Computed values

- half-Heusler NiHfSi: DFT-PBEsol volume 15.8 Å³/atom
- Hf4ScN5 (space group I4/m, #87): SevenNet-l3i5 (machine-learned potential) volume 11.6 Å³/atom
- Al2O3 (space group R3m, #160), +2.4% uniaxial strain along [0001]: PBE+D4 volume 9.2 Å³/atom; vs experimental value: unstrained Al2O3 (R-3c): volume = 8.49 Å³/atom (diffraction)
- OsTeSe (space group Pmn21): DFT-PBEsol volume 20.5 Å³/atom
- NiTiGe (space group Pnma, #62), -1.2% biaxial strain in the (010) plane: DFT-PBEsol volume 13.4 Å³/atom
- AlNaH4 (space group P4_2/nmc, #137): MACE-MPA-0 (machine-learned potential) volume 13.0 Å³/atom; vs experimental value: AlNaH4 (I41/a): volume = 11.92 Å³/atom (diffraction)
- ordered Ga0.5Sc0.25In0.25N (space group R3m, #160): PET-OMAD-S (machine-learned potential) volume 10.6 Å³/atom
- Fe2BaP2O8 (space group P-1, #2): DFT-PBE volume 12.7 Å³/atom
- Ge2SiN4 (space group P2_1/m, #11), +3% biaxial strain in the (001) plane: MACE-MPA-0 (machine-learned potential) volume 12.4 Å³/atom
- NbC (space group P6_3/mmc, #194): LAK volume 13.7 Å³/atom; vs experimental value: NbC (Fm-3m): volume = 11.16 Å³/atom (diffraction)
- D022-TiGa3 (space group I4/mmm): DFT (r2SCAN) volume 15.5 Å³/atom; vs experimental value: volume = 15.75 Å³/atom (diffraction)
- ScSbO4 (space group P-4m2): DFT-PBEsol volume 10.8 Å³/atom
- NbZrSr2O6 (space group I4/m, #87): DFT (r2SCAN) volume 13.5 Å³/atom
- AlGa2LuO6 (space group Cm, #8), -1.5% biaxial strain in the (001) plane: PET-OMAD-S (machine-learned potential) volume 11.2 Å³/atom
- GaBAs2 (space group R3m, #160): DFT-PBEsol volume 18.2 Å³/atom
- zinc-blende GaBi (space group F-43m), +1.6% uniaxial strain along [001]: PET-OMat-S (machine-learned potential) volume 34.1 Å³/atom